DFT results

| Compound | Symmetry | Functional | Magnetic moment [μB per atom] | lab value |
|---|---|---|---|---|
| PbBaTl₂Te₄ | I-42m | r²SCAN+rVV10 | 0.00 | - |
| PbInBaH | P3m1 | r2SCAN meta-GGA | 0.00 | - |
| Pa₂Pb₂Ba₂O₁₁ | Cmmm | r2SCAN meta-GGA | 0.00 | - |
| ReFeMn₂O₆ | P2₁/c | r2SCAN meta-GGA | 0.30 | saturation moment per atom 0.5 μB (magnetisation) |